We ran r2SCANh on cubic perovskite potassium metatantalate and found that its V/N is 13 Å^3/atom. Measurements on KTaO3 (Pm-3m) find a volume of 12.69 Å³/atom (298 K, diffraction).

We ran r²SCAN on rhombohedral C2ScW (space group R-3m) and found that its V/N is 11 Å^3/atom.